B2 ZrCu, (001) in-plane biaxial strain of +1.5% by DFT (r2SCAN) -> average volume per atom 17 A^3/atom
Ga2AlP3 [Cc, no. 9] by GFN1-xTB (tight binding) -> average volume per atom 22 A^3/atom
YSc2InN4 [I-4m2, no. 119], -3% [110] uniaxial strain by DFT (PBEsol) -> strain energy per atom 11.69 meV/atom, uniaxial stress σ (positive in tension) -10.09 GPa
Mg2SnS4 [Pnma], +1.2% uniaxial strain along [010] by DFT (PBE) -> d_max from Sn to its first coordination shell 2.432 angstrom, mean transverse strain ε_trans -0.301 %
TiSnS2Se2, two-dimensional (2D) nanosheet, keeping the HfSnS2Se2 lattice by DFT (r2SCAN) -> CBM depth below vacuum 6.3 eV
PbCdTe2 [P3m1] by DFT (LDA) -> crystallographic density Dx 6.244 g/cm^3, mean nearest-neighbor separation 2.849 angstrom, unit-cell parameter a 4.527 angstrom, c lattice constant 8.612 angstrom, average distance from the Te site to its first coordination shell 2.888 angstrom
Zn2SnGeO6 [C2/m, no. 12], under uniaxial strain of +2% in the [001] direction, other dimensions fixed by PET-MAD-S 1.6 (machine-learned potential) -> strain energy per atom 3.582 meV/atom, uniaxial stress σ (positive in tension) 4.956 GPa
Mo3ReS5Se3 [P3m1, no. 156], -1.2% [11-20] uniaxial strain by r2SCAN+D3(BJ) -> mean transverse strain ε_trans 0.262 %
As2Sb2Se3Te3 [Cm] by PBE+D3(BJ) (remark: doubtful: the gap is so narrow that the bands may be crossed or inverted) -> calculated energy band gap 0.1 eV
ZrTiS4 [P-3m1] by DFT (LDA) -> lowest q = 0 optical phonon frequency ν_opt (minus sign if imaginary) 42.04 cm^-1
MoSSe, two-dimensional (2D) nanosheet, in-plane uniaxial ε = -0.8%, ⊥ shortest lattice translation by DFT (PBE) (remark: doubtful) -> harmonic mean of the directional hole effective masses 0.667 m_0
MgMnBr4, two-dimensional (2D) nanosheet by DFT (LDA) -> maximum atom-resolved spin moment 4.297 Bohr magnetons
tetragonal SrSnO3 [I4/mcm] by DFT (PBEsol) -> total (electronic + ionic) dielectric constant 20 [measured: SrSnO3 (perovskite, Pnma): static permittivity = 18 (ceramic, 293 K, at 1 MHz)]
AlBN2 [P-4m2, no. 115], (110) in-plane biaxial strain of -1% by r2SCAN+D3(BJ) -> calculated energy band gap 3.6 eV
ordered Si1.5Ge0.5C [P6_3mc, no. 186] by DFT (r2SCAN) -> unit-cell parameter a 3.235 angstrom, c lattice constant 17.31 angstrom, crystallographic density Dx 3.831 g/cm^3, mean nearest-neighbor separation 1.975 angstrom
InAlAsBi [R3m] by WC -> formation enthalpy -0.1 eV atom⁻¹
In8P6AsSb [Cm] by PET-MAD-S 1.6 (machine-learned potential) -> VRH shear modulus G 27.74 GPa, VRH Young's modulus 72.16 GPa
InPb2ReO6 [Fm-3m, no. 225] by DFT (PBEsol) -> crystallographic density Dx 10.01 g/cm^3, mean nearest-neighbor separation 2.152 angstrom, unit-cell parameter a 8.136 angstrom, mean In-site bond distance (CN = 6) 2.119 angstrom
HgZnSe2 [P63mc] by DFT (PBEsol) -> formation enthalpy -0.4 eV atom⁻¹
SnZr2MoS8 [P3m1, no. 156] by rev-vdW-DF2 -> unit-cell parameter a 3.567 angstrom, c lattice constant 23.10 angstrom, crystallographic density Dx 4.264 g/cm^3, mean nearest-neighbor separation 2.536 angstrom
Fe2CoCu [P2/m, no. 10], (001) in-plane biaxial strain of +3.6% by LAK -> DOS within ~0.2 eV of EF 0.634 states/eV per atom, average Fermi velocity 3.780 10⁵ m/s, near-EF spin polarization -60.95 %, maximum atom-resolved spin moment 3.042 Bohr magnetons
anatase titanium dioxide [I4_1/amd, no. 141], (001) in-plane biaxial strain of +1.5% by CHGNet 0.3.0+D3(BJ) (machine-learned potential) -> average volume per atom 12 A^3/atom [measured: unstrained TiO2 (I41/amd): volume = 11.35 Å³/atom (298 K, diffraction)]
Nb2CP [Pmc2_1, no. 26], under an applied pressure of 4.5 GPa by DFT (r2SCAN) -> calculated energy band gap 0.0 eV
Cd2SeTe [P3m1] by GW (G₀W₀@PBE) -> calculated direct gap Eg,dir 0.703 eV
ordered Mg0.2Zn0.8O [R3m, no. 160] by rigid-ion Morse (force field) -> bulk elastic modulus 145 GPa
K2ReF4Cl2 [P4/mmm] by DFT (r2SCAN) -> total magnetic moment per atom 0.4 μB/atom
ZnSiO3 (zinc metasilicate) [Cm, no. 8] by HSE03 -> calculated energy band gap 2.5 eV
TaMo3S2Te6 [P-6m2] by r2SCAN+rVV10 -> DOS within ~0.4 eV of EF 0.398 states/eV per atom
tapiolite iron(II) tantalate, treated as non-magnetic by hybrid DFT (HSE06) (remark: doubtful: it includes the strain energy of another functional's geometry) -> energy relative to the ferromagnetically initialized state 2047 meV per Fe atom
Cu6PbSb [P4/mmm, no. 123] by MACE-MPA-0 (machine-learned potential) -> bulk elastic modulus 93 GPa
Ga2AlPAs2 [P3m1, no. 156], under uniaxial strain of +2.4% in the [0001] direction, other dimensions fixed by DFT (PBE) -> lowest q = 0 optical phonon frequency ν_opt (minus sign if imaginary) 62.10 cm^-1
ordered Hf0.75Zr0.25O2 [P-4m2, no. 115], (100) in-plane biaxial strain of -0.8% by AM05 (remark: doubtful) -> harmonic mean of the directional hole effective masses 1.138 m_0